Computed values

Mo2Si [I4/mcm] / r²SCAN / bulk modulus B: 260 GPa
C15 HoPt2 / r²SCAN / bulk modulus B: 184 GPa
Cu3TaTe3S [R3m] / r2SCAN+rVV10 / bulk modulus B: 41 GPa
Fe3Ir [P4/mmm] / r²SCAN / bulk modulus B: 218 GPa
La2SnO2 [I4/mmm] / r2SCAN+rVV10 / bulk modulus B: 59 GPa
ordered Mg0.5Hg0.5SnP2 [I-4] / r2SCAN+rVV10 / bulk modulus B: 67 GPa
RbLiZn2O3 [P4_2/mnm] / r²SCAN / bulk modulus B: 82 GPa
kyanite (Al2SiO5) / r²SCAN / bulk modulus B: 192 GPa; vs measured: bulk modulus = 193 GPa (single crystal, single-crystal X-ray diffraction to 4.56 GPa)